InGaS₃ in #36 | HSE06+D3 | theoretical least direct gap: 3.00 eV | density: 4.34 g/cm³ | energy above competing phases: -10 meV/atom [expt.: InGaS3 (P61): band gap 2.73 eV (imaging spectroscopic ellipsometry)]
SrHgO2 in R-3m | HSE | theoretical least direct gap: 4.23 eV
CrTaO₄ in #109 | HSE | theoretical least direct gap: 4.06 eV | density: 7.59 g/cm³ | energy above competing phases: -17 meV/atom [expt.: CrTaO4 (alloy, P42/mnm): band gap 2.82 eV (UV-vis diffuse reflectance)]
A-site-ordered perovskite LaCu₃Cr₄O₁₂ | r2SCAN+U | theoretical least direct gap: 0.71 eV
Hf₂ZrN₄ in #63 | HSE | theoretical least direct gap: 1.01 eV | density: 10.03 g/cm³ | energy above competing phases: 7 meV/atom
SiAsS in #52 | HSE | theoretical least direct gap: 3.20 eV
wurtzite CdO in #186 | HSE | theoretical least direct gap: 1.10 eV | density: 6.54 g/cm³ [expt.: CdO (monteponite, Fm-3m): density 8.2386 g/cm³ (X-ray); CdO (phase not stated): smallest direct gap 2.28 eV (100 K, thermoreflectance)]
γ-B | HSE | theoretical least direct gap: 2.39 eV [expt.: band gap 2.1 eV (near-infrared and optical absorption edge)]
As₂Se₅ in #43 | HSE | theoretical least direct gap: 2.46 eV
SrMg₂H₆ in #123 | HSE | theoretical least direct gap: 3.77 eV
CdSO₄ in #216 | HSE | theoretical least direct gap: 5.37 eV
K2CeTe3O12 in R-3m | HSE | theoretical least direct gap: 3.48 eV
BaAl2As2O7 in R32 | HSE | theoretical least direct gap: 5.72 eV
Cu2NiO3 in Pmmn | r2SCAN+U | theoretical least direct gap: 1.90 eV
CaY₂O₄ in #227 | HSE | theoretical least direct gap: 5.93 eV
KCdAs in P4/nmm | r2SCAN+rVV10 | theoretical least direct gap: 0.67 eV
MnRu₃Si₈ in #12 | r²SCAN | theoretical least direct gap: 0.56 eV | theoretical band gap with spin-orbit coupling: 0.55 eV
chalcopyrite BeGeP₂ | HSE | theoretical least direct gap: 1.92 eV
BaGaSi₅O₂N₇ in #1 | HSE | theoretical least direct gap: 5.72 eV
Li₃CuO₃ in #136, no spin | r2SCAN+U | theoretical least direct gap: 1.67 eV
K₂SeBr₆ in #225 | HSE | theoretical least direct gap: 2.64 eV
KSrP in #62 | HSE | theoretical least direct gap: 2.20 eV
La₃Al₅O₁₂ in #230 | HSE | theoretical least direct gap: 5.24 eV | density: 5.21 g/cm³ | energy above competing phases: 55 meV/atom
Cs₂NaAlF₆ in #225 | r²SCAN | theoretical least direct gap: 8.02 eV
barite-type CaSO₄ | HSE | theoretical least direct gap: 8.16 eV
AgZnInTe₃ in #20 | HSE | theoretical least direct gap: 1.27 eV
SbClOF₈ in #33 | HSE | theoretical least direct gap: 5.98 eV
Ag₂HgGeSe₄ in #121 | HSE | theoretical least direct gap: 0.49 eV
alpha-Na₂MoO₄ | HSE | theoretical least direct gap: 6.00 eV [expt.: optical gap 4.57 eV (absorption edge from [F(R)hv]^2 plot, UV-Vis diffuse reflectance)]
PtO in P42/mmc | HSE | theoretical least direct gap: 1.04 eV | theoretical band gap with spin-orbit coupling: 0.98 eV [expt.: PtO (phase not stated): band gap 1.3 eV (anodic passive film on the metal)]
cubic Rb₂Se | HSE | theoretical least direct gap: 2.98 eV
ScNbO₄ in #88 | HSE | theoretical least direct gap: 5.23 eV [expt.: ScNbO4 (monoclinic wolframite-type, P2/c): band gap 4.8 eV (powder, UV-vis diffuse reflectance)]